Calculated properties

1. PdAu2In [P4/mmm]: PBEsol+SOC DOS within ~0.2 eV of EF 0.457 states/eV per atom
2. InGaN2 [I-42d], -0.5% (001) biaxial strain: vdW-DF theoretical minimum direct band gap 0.732 eV [experimental value: In0.5Ga0.5N (alloy, wurtzite, P63mc): band gap 1.75 eV (film, 295 K, optical absorption)]
3. ScZrSi2Bi2 [P4mm]: r²SCAN (remark: without LO-TO splitting) highest optical phonon frequency at Γ 309 cm-1
4. Zr2TiRh9 [P-3m1]: GAM formation energy from the elements -0.6 eV per atom
5. LaNiO4 [P-1], +2% strain along [001], no Poisson relaxation: PBEsol+DMFT maximum long-time d-shell magnetic moment in the paramagnetic phase 1.060 Bohr magnetons, largest equal-time local magnetic moment of any d shell 1.364 Bohr magnetons
6. LuAuGe [P63mc], -1% uniaxial strain along [1-100]: LDA DOS within ~0.2 eV of EF 0.213 states/eV per atom
7. SrNi2Al9 [P6/mmm]: TM cell volume per atom 17 Å³/atom
8. Li2CdSnBr6 [R3], -1.5% (10-10) biaxial strain: HSE06 frequency of the lowest Γ-point optical mode (negative values denote imaginary frequencies) 47.52 cm-1
9. Rb2NaNbO4 [I-42m]: TM cell volume per atom 21 Å³/atom
10. HfScAu8Zn2 [P-1]: PBEsol longitudinal wave velocity of the polycrystalline aggregate 3.593 km s⁻¹, shear sound speed (polycrystalline) 1.597 km s⁻¹, θD from elastic constants 208.6 K
11. Ag2AlGaSSe3 [P1]: PET-OMAD-S (machine-learned potential) (remark: without LO-TO splitting) highest optical phonon frequency at Γ 401 cm-1
12. Au4Cu3 [I4/mmm]: EAM (force field) (remark: doubtful: it relaxed to a cell whose proportions differ from the given one's by over 8%) single-crystal elastic constant C44 62.57 GPa, νH 0.395, longitudinal wave velocity of the polycrystalline aggregate 3.476 km s⁻¹, shear sound speed (polycrystalline) 1.449 km s⁻¹, θD from elastic constants 198.3 K
13. wolframite-type magnesium tungstate, +0.8% (001) biaxial strain: r²SCAN cell volume per atom 11 Å³/atom [experimental value: unstrained MgWO4 (P2/c): volume 11.00 Å³/atom (diffraction)]
14. Ag2HgSnSe4 [I-42m]: PET-MAD-S 1.6 (machine-learned potential) cell volume per atom 28 Å³/atom [experimental value: Ag2HgSnSe4 (Pmn21): volume 27.13 Å³/atom (diffraction)]
15. Fr2SnCl4 [I4/mmm]: r2SCAN+SOC cell volume per atom 39 Å³/atom
16. VIr2Rh [P4/mmm], -1% (110) biaxial strain: r²SCAN DOS within ~0.2 eV of EF 0.470 states/eV per atom, ⟨vF⟩ 5.380 10⁵ m/s, energy relative to the unstrained structure 6.210 meV atom⁻¹, average in-plane stress (tensile positive) -7.423 GPa
17. CuAgBi [P63mc]: MS2 DOS within ~0.2 eV of EF 0.426 states/eV per atom
18. rutile iridium oxide, +2% strain along [100], no Poisson relaxation: PET-OMAD-S (machine-learned potential) frequency of the lowest Γ-point optical mode (negative values denote imaginary frequencies) 175.0 cm-1
19. PbTa2O6 [P4/mmm], +2.25% uniaxial strain along [001]: SevenNet-l3i5+D3(BJ) (machine-learned potential) energy relative to the unstrained structure 5.799 meV atom⁻¹, axial stress under uniaxial loading (tensile positive) 5.546 GPa
20. TiTaC2 [R3m]: SevenNet-0 (machine-learned potential) formation energy from the elements -0.6 eV per atom
21. Hf3TiP4 [P3m1]: PBEsol+DMFT maximum long-time d-shell magnetic moment in the paramagnetic phase 0.107 Bohr magnetons, largest equal-time local magnetic moment of any d shell 1.605 Bohr magnetons, mass enhancement m*/m 1.064
22. ScBiS2 [C2/c]: PBEsol (remark: without LO-TO splitting) highest optical phonon frequency at Γ 359 cm-1
23. WRe3S6Te2 [P3m1]: r2SCAN+rVV10 cell volume per atom 20 Å³/atom
24. Mg3Pd6Ag2Au [C2/m]: PBEsol cell volume per atom 15 Å³/atom